wolframite-type MoMnO4 was studied in PBEsol, on the structure from r²SCAN+U+rVV10, of the electrons alone, at long wavelengths, where its refractive index in PBEsol equals 3.190 and its birefringence in PBEsol equals 0.615. In the lab, MoMnO4 (C2/m) shows a refractive index of 2.11 (mean index, strongly birefringent).

rhombohedral Zr8C4N (R-3m) (spin-orbit: if heavy) was studied in r²SCAN, where its resistivity at 300 K of a square wire 8 nm wide in r2SCAN, with any correction for spin-orbit coupling equals 61.2 μΩ cm.

hexagonal LiCl (P63mc) was studied in Boltzmann equation in r²SCAN, where its mean width of the phonons, as a share of their frequency, at 300 K by the Boltzmann equation in r2SCAN equals 2.57 %.

Within r²SCAN+rVV10, monoclinic Pr2C3N6 (C2/m) is found to have a shear modulus of 34 GPa and a Young's modulus of 92 GPa.

Within derived from AMSET without the carriers' screening of phonons (r²SCAN's bands fitted to HSE06's, with spin-orbit coupling), and from the phonons' Boltzmann equation (r²SCAN+rVV10), orthorhombic SiS (Cmc21) is found to have a peak figure of merit with holes at 600 K for the lattice scaled from 300 K of 0.093.

Li4CuGa3 (R3m) was studied in r²SCAN, where its net moment equals 0.00 μB per atom.

Within r²SCAN, tetragonal CuMg2Sc (I4/mmm) is found to have a volume of 19.5 Å³ per atom.

cubic ZrAg3Te4 (P-43m) was studied in r²SCAN, harmonic, where its lowest optical phonon at Γ (negative if imaginary) by r2SCAN equals 35 cm⁻¹, its highest phonon at Γ without the LO shift by r2SCAN equals 218 cm⁻¹, its lowest phonon among the waves that double the cell (negative if imaginary) by r2SCAN equals 17 cm⁻¹, its most imaginary phonon (negative, or 0 if there is none) by r2SCAN equals 0 cm⁻¹, its top of the phonon spectrum by r2SCAN equals 218 cm⁻¹ and its mean phonon frequency by r2SCAN equals 103 cm⁻¹.

Within r²SCAN, a (110) slab of cubic Hg7Na (Fm-3m) is found to have a surface energy of 0.28 J/m².

Within r²SCAN, rhombohedral CdHgSeS (R3m) is found to have a density of 6.42 g/cm³, an energy above competing phases of 28 meV/atom and a cohesive energy of 2.26 eV/atom.

Within r²SCAN, the (101) surface of BaAg2GeS4 (I-42m) is found to have a surface energy of 0.47 J/m².

rhombohedral Ta2BC (R-3m) was studied in r²SCAN, where its density equals 13.80 g/cm³, its energy above competing phases equals 93 meV/atom, its cohesive energy equals 8.12 eV/atom and its states at Fermi level equals 0.30 per eV per atom.

orthorhombic Ce2Rb2S5 (Cmce) was studied in r²SCAN+rVV10, where its bulk modulus equals 46 GPa.

hexagonal AlZnGd3S7 (P63) (temperature: 300, mass of: Zn, mass: 16.0) was studied in Boltzmann equation in r²SCAN, with Zn's mass set to 16 (remark: without scattering by spins), where its lattice thermal conductivity along b at 300 K by the Boltzmann equation in r2SCAN, with one element's mass changed equals 1.30 W/(m K) and its lattice thermal conductivity along c at 300 K by the Boltzmann equation in r2SCAN, with one element's mass changed equals 2.05 W/(m K).

pseudocubic Si3P4 (P-43m) was studied in r²SCAN, where its density equals 2.64 g/cm³, its energy above competing phases equals 32 meV/atom and its cohesive energy equals 4.08 eV/atom.

The (100) surface of SiSe (Pnma) was studied in r²SCAN+rVV10, where its surface energy equals 0.18 J/m².

KPtAg (Imma) was studied in r²SCAN, intrinsic part, bands filled at 300 K, where its spin Hall conductivity in r2SCAN with the spin along its own flow equals 64 ħ/e S/cm and its spin Hall conductivity in r2SCAN equals 75 ħ/e S/cm.

Within Eliashberg theory (on r²SCAN's linear response, with PBEsol's spin-orbit correction), LuPtIn (P-62m) is found to have a product of λ and the phonons' mean square energy in r2SCAN, with any correction for spin-orbit coupling of 71 meV² and a logarithmic mean energy of the phonons that couple in r2SCAN, with any correction for spin-orbit coupling of 9.8 meV.

CsCdIn3 (I4mm) was studied in r²SCAN+rVV10, where its bulk modulus equals 31 GPa.

rhombohedral WLaN3 (R3c) was studied in HSE, where its calculated band gap equals 2.03 eV. Measurements on it find a band gap of 1.2 eV (powder).

Within r²SCAN+U, LiTi(HAsO4)(AsO4) (Pc) (temperature: 300) is found to have a lattice thermal conductivity in its best direction at 300 K by the Boltzmann equation in r2SCAN+U of 2.06 W/(m K), a mean lattice thermal conductivity with one isotope of each element at 300 K by the Boltzmann equation in r2SCAN+U of 1.74 W/(m K), a share of the heat-carrying phonons' scattering that is by four-phonon collisions at 300 K by the Boltzmann equation in r2SCAN+U of 30.0 %, a free path beyond which half of the heat is carried at 300 K by the Boltzmann equation in r2SCAN+U of 6.4 nm, a lattice thermal conductivity along a at 300 K by the Boltzmann equation in r2SCAN+U of 2.01 W/(m K) and a lattice thermal conductivity along b at 300 K by the Boltzmann equation in r2SCAN+U of 1.62 W/(m K).

Within r²SCAN, tetragonal HgBeSi2As4 (I-4) is found to have a shear modulus of 47 GPa and a Young's modulus of 117 GPa.

Within HSE, CaPtO3 (Cmcm) is found to have a calculated least direct gap of 3.21 eV.

monoclinic NiNb2As (P21/m) was studied in G₀W₀@r²SCAN, where its lifetime of electrons at 2 eV by G0W0 equals 7.2 fs, its inelastic mean free path of electrons at 2 eV by G0W0 equals 1.7 nm, its inelastic mean free path of electrons at 5 eV by G0W0 equals 0.6 nm, its lifetime of holes at 2 eV by G0W0 equals 5.2 fs and its inelastic mean free path of holes at 2 eV by G0W0 equals 0.9 nm.